First-principles data

Crystal, Space group, System, experiment, Theory, Remark, Result
B2 IrSc, -, -, -, DFT-PBEsol, doubtful, shear modulus (VRH average) 40.21 GPa; E_VRH 112.4 GPa; second-order elastic constant C11 198.2 GPa; Voigt-Reuss-Hill Poisson ratio ν_VRH 0.398
Sr3CdO4, Pm-3m, -, -, DFT-PBEsol, -, shear modulus (VRH average) 59.28 GPa; E_VRH 148.6 GPa; highest zone-center phonon frequency of the computed cell 330.1 cm^-1; Voigt-Reuss-Hill Poisson ratio ν_VRH 0.254; aggregate compressional wave velocity VP 5.604 km/s; transverse sound velocity vt of the polycrystalline aggregate 3.220 km/s
NbMo, Cmme, -, "Nb0.5Mo0.5 (alloy, bcc, Im-3m): Debye temperature = 380 K (calorimetric)", MACE-MPA-0 (machine-learned potential), -, shear modulus (VRH average) 68.84 GPa; E_VRH 189.3 GPa; Voigt-Reuss-Hill Poisson ratio ν_VRH 0.375; aggregate compressional wave velocity VP 6.085 km/s; transverse sound velocity vt of the polycrystalline aggregate 2.722 km/s; Debye temperature from elastic constants 356.4 K
HfNiSi, F-43m, -, -, PET-OMat-S (machine-learned potential), -, shear modulus (VRH average) 94.28 GPa; E_VRH 236.3 GPa; second-order elastic constant C11 293.8 GPa; second-order elastic constant C12 92.59 GPa; second-order elastic constant C44 90.29 GPa; Voigt-Reuss-Hill Poisson ratio ν_VRH 0.253
cubic As3La4P, "Pm-3m, cubic", -, -, DFT (LDA), -, shear modulus (VRH average) 44.63 GPa; E_VRH 112.2 GPa; highest zone-center phonon frequency of the computed cell 184.6 cm^-1; mixing enthalpy with respect to Fm-3m LaP and Fm-3m LaAs 5.376 meV per atom; Voigt-Reuss-Hill Poisson ratio ν_VRH 0.258; aggregate compressional wave velocity VP 4.724 km/s
hexagonal Hf3N4Zr, "P-6m2, hexagonal", -, -, PET-OMAD-S (machine-learned potential), -, shear modulus (VRH average) 150.6 GPa; E_VRH 374.1 GPa; second-order elastic constant C11 454.7 GPa; second-order elastic constant C12 153.8 GPa; second-order elastic constant C13 121.9 GPa; second-order elastic constant C33 468.3 GPa
monoclinic Cd2SSe, "Cm, monoclinic", -, -, DFT-PBEsol, -, shear modulus (VRH average) 15.82 GPa; E_VRH 43.40 GPa; highest zone-center phonon frequency of the computed cell 275.1 cm^-1; mixing enthalpy with respect to P63mc CdSe and P63mc CdS 6.147 meV per atom; Voigt-Reuss-Hill Poisson ratio ν_VRH 0.372; aggregate compressional wave velocity VP 3.837 km/s
rock-salt MgS, -, under uniaxial strain of +1.5% in the [110] direction, -, DFT-PBEsol, -, shear modulus (VRH average) 53.62 GPa; E_VRH 130.1 GPa; energy difference ΔE with respect to the unstrained lattice 1.538 meV per atom; axial stress under uniaxial loading (tensile positive) 1.919 GPa; Voigt-Reuss-Hill Poisson ratio ν_VRH 0.213
rutile GeO2, -, -, "shear modulus = 150.8 GPa (rutile structure, 298 K, isotropic average), Young's modulus = 378 GPa (tetragonal, isotropic average), C11 = 337.2 GPa (rutile structure, 298 K), C12 = 188.2 GPa (single crystal, ultrasonics), C13 = 187.4 GPa (rutile structure, 298 K)", DFT-PBEsol, -, shear modulus (VRH average) 131.3 GPa; E_VRH 330.7 GPa; second-order elastic constant C11 289.8 GPa; second-order elastic constant C12 172.2 GPa; second-order elastic constant C13 167.7 GPa
cubic GeSi7, "P-43m, cubic", -, -, DFT-PBE, -, shear modulus (VRH average) 60.70 GPa; E_VRH 147.2 GPa; highest zone-center phonon frequency of the computed cell 489.8 cm^-1; ΔH_mix from the Fd-3m end members Ge and Si 10.60 meV per atom; Voigt-Reuss-Hill Poisson ratio ν_VRH 0.212; empirically estimated Vickers hardness 9.165 GPa
hexagonal HfMoN2, "P-6m2, hexagonal", -, -, SevenNet-l3i5 (machine-learned potential), -, shear modulus (VRH average) 106.4 GPa; E_VRH 291.8 GPa; second-order elastic constant C11 487.4 GPa; second-order elastic constant C12 302.1 GPa; second-order elastic constant C13 315.6 GPa; second-order elastic constant C33 550.2 GPa
β-MgPd3, Pm-3m, -, -, PET-OMAD-S (machine-learned potential), -, shear modulus (VRH average) 43.56 GPa; E_VRH 119.0 GPa; second-order elastic constant C11 170.5 GPa; second-order elastic constant C12 136.0 GPa; second-order elastic constant C44 79.48 GPa; Voigt-Reuss-Hill Poisson ratio ν_VRH 0.366
NaInSe2, R-3m, -, -, PET-OMAD-S (machine-learned potential), -, shear modulus (VRH average) 22.99 GPa; E_VRH 58.02 GPa; second-order elastic constant C11 81.35 GPa; second-order elastic constant C12 30.30 GPa; second-order elastic constant C13 23.66 GPa; second-order elastic constant C33 55.81 GPa
SnGeO4, I41md, -, -, PET-OMAD-S (machine-learned potential), -, shear modulus (VRH average) 92.70 GPa; E_VRH 240.6 GPa; highest zone-center phonon frequency of the computed cell 792.5 cm^-1; mixing enthalpy with respect to P42/mnm SnO2 and P42/mnm GeO2 43.15 meV per atom; Voigt-Reuss-Hill Poisson ratio ν_VRH 0.298; aggregate compressional wave velocity VP 7.017 km/s
MgCdTe2, P3m1, -, -, DFT-PBEsol, -, shear modulus (VRH average) 12.24 GPa; E_VRH 33.22 GPa; second-order elastic constant C11 56.52 GPa; second-order elastic constant C12 32.90 GPa; second-order elastic constant C13 26.75 GPa
cubic Cl3CsZn, "Pm-3m, cubic", -, -, MACE-MPA-0+D3(BJ) (machine-learned potential), -, shear modulus (VRH average) 20.25 GPa; E_VRH 52.13 GPa; second-order elastic constant C11 63.72 GPa; second-order elastic constant C12 29.30 GPa; second-order elastic constant C44 22.58 GPa; Voigt-Reuss-Hill Poisson ratio ν_VRH 0.287